Calculated properties

tetragonal LiBeAs(1 0 0) surface (P4/nmm), 5.6 Å thick layer
functional: PBE
γ_surf: 0.66 J m⁻²

Na2AgIn3S6 (C2/m), (010) surface, 5.7 Å film
functional: PBEsol
γ_surf: 0.62 J m⁻²

CoNiCu4 (R-3m), neutral Ni-on-Co antisite, 24-atom cell
functional: PBE
electronic density of states near the Fermi level (within about 0.4 eV): 0.985 states/eV per atom
degree of spin polarisation around E_F: -35.65 %
total magnetic moment per cell: 5.431 μB
largest local spin magnetic moment μ_spin: 1.637 μB

tetragonal rutile SnO2, Al replacing Sn (AlSn), 1/8 substitution
functional: PBE
remark: doubtful
total magnetic moment per cell: 0.185 μB
largest local spin magnetic moment μ_spin: 0.036 μB

trigonal Co2NiSi6 (P-3m1), In replacing Si (InSi) (next to 1 Co and 3 Ni), 4.17% In substitution
functional: LDA
electronic density of states near the Fermi level (within about 0.4 eV): 0.275 states/eV per atom

Nb2GeSe (Imm2), (100) surface, 3.4 Å film
functional: PW91
electronic density of states near the Fermi level (within about 0.2 eV): 1.009 states/eV per atom

rhombohedral GeSb2Te4 (R3m), ultrathin sheet, 1 ML
functional: HSE06
calculated band gap E_g: 0.55 eV

hexagonal BN (P-6m2)
functional: HSE06
calculated E_g^dir: 5.839 eV
expt.: BN (hexagonal (layered), P63/mmc): smallest direct gap = 6.42 eV (film, 300 K, photocurrent excitation spectroscopy)

2H-MoSe2, Cr replacing Mo (CrMo), 1/8 substitution
functional: rev-vdW-DF2
remark: doubtful
calculated widest DOS gap near the Fermi level E_F: 0.704 eV
calculated gap between the highest occupied and lowest unoccupied levels: 0.704 eV
expt.: undoped MoSe2 (P63/mmc): band gap = 1.11 eV

wurtzite GaAs (P63mc), (10-10) surface, 10.4 Å film
functional: SevenNet-l3i5 (machine-learned potential)
γ_surf: 0.47 J m⁻²
expt.: GaAs (zinc-blende, F-43m): surface energy = 0.86 J/m² ((110) face)

Cd3ZnTe2Se2 (Cmm2)
functional: LDA
formation energy from the elements: -0.44 eV/atom

2H delafossite AgAlO2, N replacing O (NO), 1/16 substitution
functional: PBEsol
cell length a: 2.890 Å
c lattice constant: 12.13 Å
mean distance between the dopant and its 4 nearest neighbours: 1.946 Å
relative change in volume per atom: 0.131 %

ZrMoP2 (Imm2), (010) surface, 5.1 Å film
functional: PBEsol
γ_surf: 2.48 J m⁻²

Hf3Si3N8 (P-6)
functional: PBE
atomic volume: 13.7 Å^3/atom

orthorhombic Co3NiSi8 (Pmmm), neutral missing Co atom (VCo) (site 1 of 2), 24 atoms per supercell
functional: LDA
electronic density of states near the Fermi level (within about 0.4 eV): 0.268 states/eV per atom

orthorhombic CaMgSi (Pnma)
functional: HSE06
calculated band gap E_g: 0.23 eV
expt.: band gap = 0.26 eV (photoemission)